First-principles data

Q: What does MACE-MPA-0 (machine-learned potential) give for Al$_\text{In}$ in wolframite indium orthotantalate (#13) (substitution level 1/8)?
A: The substitution energy is -2.84 eV.

Q: What does r2SCAN give for tetragonal BaPdP (#109)?
A: The energy of formation is -1.04 eV/atom.

Task: estimate the r2SCAN result for a (001) slab of tetragonal Ba$_4$InO (#88) (4.5 Å thick).
Answer: work function 2.14 eV

Task: estimate the PBEsol result for trigonal ScGa$_2$F$_9$ (#164) (remark: doubtful: two programs disagree under PBEsol).
Answer: hole mass (harmonic mean over directions) 2.867 m_e, Poisson's ratio (Hill average) 0.300 and longitudinal speed of sound in a polycrystal 7.244 km/s

Task: estimate the PBEsol result for BaSr3Cu4O8 (Cm).
Answer: energy of formation -1.78 eV/atom

Task: estimate the r2SCAN result for monoclinic Tl$_3$InTe$_2$ (#8) (remark: doubtful: it includes the strain energy of another functional's geometry).
Answer: energy of mixing from In2Te and Tl2Te in the P63/mmc structure 2.783 meV/atom

Task: estimate the LDA result for Al$_\text{Ge}$ in orthorhombic Ba$_5$Ge$_2$Bi (#69) (substitution level 1/8).
Answer: density of states within about 0.4 eV of the Fermi level 0.557 states/eV per atom

Task: estimate the r2SCAN+SOC result for a (001) slab of cubic HfPo (#225) (8.9 Å thick) (remark: doubtful).
Answer: density of states within about 0.2 eV of the Fermi level 1.344 states/eV per atom

In experiments on AgAlS2 (P3m1), the volume is 18.14 Å³/atom (diffraction).
Task: estimate the PBEsol result for orthorhombic silver thioaluminate (#43) (remark: doubtful: it relaxed to a cell whose proportions differ from the given one's by over 8%).
Answer: volume 20.7 Å³/atom

Task: estimate the PET-OMAD-S (machine-learned potential) result for tetragonal ZrTiSi (#129) (remark: without LO-TO splitting).
Answer: top optical phonon 338 cm-1

Task: estimate the HSE06 result for rhombohedral SrRhZnIn (#160).
Answer: density of states within about 0.4 eV of the Fermi level 0.446 states/eV per atom

Task: estimate the HSE12s result for the (100) surface of CuGa2AsTe2 (I-4m2) (4.2 Å film).
Answer: ionization energy 4.70 eV

Task: estimate the r2SCAN result for a thin (100)-oriented layer of dicobalt nitride (roughly 8 Å in thickness, outermost Co sites occupied by Cu).
Answer: density of states within about 0.2 eV of the Fermi level 0.831 states/eV per atom

Task: estimate the vdW-DF3-opt1 result for rhombohedral MgSc$_2$Au$_4$In (#166).
Answer: density of states within about 0.4 eV of the Fermi level 0.482 states/eV per atom

Task: estimate the PBEsol result for orthorhombic CaPbCu$_2$As$_2$F$_2$ (#74).
Answer: theoretical band gap 0.00 eV

Q: What does HISS+SOC give for an ultrathin sheet of monoclinic ordered MoSe$_{1.5}$Te$_{0.5}$ (#12) (number of layers: 1) (remark: doubtful)?
A: The electron affinity is 4.04 eV.

Q: What does MVS give for the (100) surface of NdOBr (P4/nmm) (4.0 Å film)?
A: The electron affinity is 4.29 eV.

Q: What does r2SCAN give for a (110) slab of monoclinic CuIn$_3$ (#11) (7.1 Å thick) (remark: doubtful)?
A: The density of states within about 0.2 eV of the Fermi level is 0.349 states/eV per atom.

Task: estimate the HSE06 result for the (11-20) surface of Mg2CdZnSe4 (P3m1) (8.3 Å film).
Answer: ionization energy 6.54 eV

Task: estimate the r2SCAN result for lacunar spinel V$_4$GeSe$_8$ (#216).
Answer: net moment 0.34 μB/atom

Task: estimate the HSEsol result for V$_\text{Pt}^{0}$ in tetragonal Ta$_4$Pt (#87) (25-atom supercell).
Answer: density of states within about 0.4 eV of the Fermi level 0.610 states/eV per atom

Task: estimate the SevenNet-0 (machine-learned potential) result for a (110) slab of tetragonal Hf$_4$IrAu (#123) (4.6 Å thick) (remark: doubtful: this method may have relaxed the cell to another structure than the given one).
Answer: surface energy 1.53 J/m2

Q: What does TM give for UW3N8 (Pm-3m)?
A: The volume is 10.4 Å³/atom.

Q: What does PBEsol+SOC give for the (001) surface of CoPd2 (Immm) (8.1 Å film)?
A: The net moment is 0.94 μB/atom.